DFT results

Calculations on Zr2N2S (P-3m1) with r2SCAN yield a computed smallest valence-to-conduction band gap at the same k-point of 1.961 eV.
Calculations on AlGaIn2O6 (R3) (+3% strain along the [11-20] axis, no transverse cell relaxation) with PBE+D3(BJ) yield a computed smallest valence-to-conduction band gap at the same k-point of 2.000 eV.
Calculations on LuLaO3 (R-3c) (under 4 GPa pressure) with PBEsol yield a computed smallest valence-to-conduction band gap at the same k-point of 3.815 eV. As measured, LuLaO3 (Pnma) has an optical gap of 5.6 eV (at an unstated temperature, on a single crystal).
Calculations on brannerite-type Ti2ThO6 (+2% strain applied along the [001] axis) with HSE03 yield a computed smallest valence-to-conduction band gap at the same k-point of 4.664 eV.
Calculations on 1T-SnSe2 (+0.5% strain applied along the [11-20] axis) with HSE06@PBE yield a computed smallest valence-to-conduction band gap at the same k-point of 1.407 eV. In experiments on unstrained SnSe2 (CdI2 type, P-3m1), the smallest direct gap is 1.97 eV (single crystal, 77 K, allowed direct transitions, optical absorption edge).
Calculations on AlGaSc2O6 (P-6m2) ((0001) biaxial strain, ε = -2.4%) with GW (G₀W₀@PBE) yield a computed smallest valence-to-conduction band gap at the same k-point of 5.398 eV.
Calculations on NbLiO3 (Cc) (under 12 GPa pressure) with HSE06@PBE yield a computed smallest valence-to-conduction band gap at the same k-point of 5.704 eV. Measurements on NbLiO3 (R3c) at ambient pressure find a smallest direct gap of 3.9 eV (single crystal, 298 K, direct transition).
Calculations on AlGaIn2Sb4 (Pmm2) with PBEsol (remark: doubtful: the gap is so narrow that the bands may be crossed or inverted) yield a computed smallest valence-to-conduction band gap at the same k-point of 0.128 eV.
Calculations on ZrS2 (P21/c) ((010)-plane biaxial strain: +1.6%, cell clamped out of plane) with optB88-vdW yield a computed smallest valence-to-conduction band gap at the same k-point of 0.938 eV.
Calculations on AlBN2 (P-6m2) with vdW-DF-C09 (remark: doubtful: it relaxed to a cell whose proportions differ from the given one's by over 8%) yield a computed smallest valence-to-conduction band gap at the same k-point of 3.028 eV.
Calculations on CuScOS (Pmm2) with PBE0 yield a computed smallest valence-to-conduction band gap at the same k-point of 2.189 eV.
Calculations on SnNiO3 (R-3) with r2SCAN0 yield a computed smallest valence-to-conduction band gap at the same k-point of 4.691 eV and a largest local spin magnetic moment μ_spin of 1.780 Bohr magnetons.
Calculations on beta-FeP4 ((001)-plane biaxial strain: -4.5%, cell clamped out of plane) with PBEsol yield a computed smallest valence-to-conduction band gap at the same k-point of 0.950 eV. Measurements on unstrained FeP4 (monoclinic, P21/c) find a band gap of 0.32 eV (300 K, thermal gap, twice the resistivity activation energy, resistivity vs temperature).
With HSE06, we obtain for w-AlN a computed smallest valence-to-conduction band gap at the same k-point of 5.380 eV. In the lab, it shows a band gap of 6.2 eV (wurtzite, 300 K, direct).
Calculations on InAlO3 (P63/mmc) (on the lattice of InGaO3) with HSE06 yield a computed smallest valence-to-conduction band gap at the same k-point of 3.857 eV.
Calculations on pre-perovskite TiPbO3 ((001) biaxial strain, ε = +2.25%) with PBEsol yield a computed smallest valence-to-conduction band gap at the same k-point of 2.230 eV.
With GW (G₀W₀@PBEsol), we obtain for Ga4TeSe2S (P3m1) a computed smallest valence-to-conduction band gap at the same k-point of 1.250 eV.
With r2SCAN, we obtain for a sheet of ordered W0.5Mo0.5S2 (remark: doubtful: the gap is so narrow that the bands may be crossed or inverted) a computed smallest valence-to-conduction band gap at the same k-point of 0.060 eV.
With HSE06@PBE, we obtain for ordered W0.25Mo0.75S2 (P-6m2) a computed smallest valence-to-conduction band gap at the same k-point of 2.091 eV.
With HSE06, we obtain for Cs2Sc2SO3 (R-3m) (on the lattice of Cs2Al2SO3) a computed smallest valence-to-conduction band gap at the same k-point of 5.179 eV.
Calculations on 4H-SiC (applied [11-20]–[1-100] shear of +2.4%) with HSE06@PBE yield a computed smallest valence-to-conduction band gap at the same k-point of 4.331 eV. Experiment gives unstrained SiC (cubic, F-43m) a smallest direct gap of 6.0 eV (300 K).
Calculations on ordered InP0.2As0.8 (R3m) with HSE06 yield a computed smallest valence-to-conduction band gap at the same k-point of 0.535 eV.
With r2SCAN, we obtain for Ge2HfTiO6 (I4mm) (under 6 GPa pressure) a computed smallest valence-to-conduction band gap at the same k-point of 2.678 eV.
Calculations on a sheet of ordered In0.5Ga0.5S (biaxial strain ε∥ = -1.5%) with LDA yield a computed smallest valence-to-conduction band gap at the same k-point of 2.158 eV.
With PBEsol, we obtain for Zr2SnBaO6 (P4/mmm) (with the lattice vectors of BaSnTi2O6) a computed smallest valence-to-conduction band gap at the same k-point of 3.245 eV.
With r2SCAN+D3(BJ), we obtain for rock-salt LaN a computed smallest valence-to-conduction band gap at the same k-point of 0.167 eV.
With GW (G₀W₀@PBEsol), we obtain for YLi4SbO6 (C2) a computed smallest valence-to-conduction band gap at the same k-point of 5.931 eV.
Calculations on Ta3SbO10 (Pm) (-1.6% uniaxial strain along [100]) with HSE06@PBE yield a computed smallest valence-to-conduction band gap at the same k-point of 3.910 eV.
Calculations on TiO2 (P42/nmc) (under 6 GPa pressure) with PBEsol yield a computed smallest valence-to-conduction band gap at the same k-point of 2.478 eV. Experiment gives TiO2 (anatase, I41/amd) at ambient pressure a smallest direct gap of 3.5 eV.
Calculations on SnZn2GeO6 (R3) ((10-10) biaxial strain, ε = -0.8%) with HSE06@PBE yield a computed smallest valence-to-conduction band gap at the same k-point of 3.338 eV.
With HSE06, we obtain for GeSiCSn (Pmn21) (+1% strain applied along the [001] axis) a computed smallest valence-to-conduction band gap at the same k-point of 0.869 eV.
Calculations on SnMg2SiO6 (R3) with PBE0@PBE yield a computed smallest valence-to-conduction band gap at the same k-point of 6.109 eV.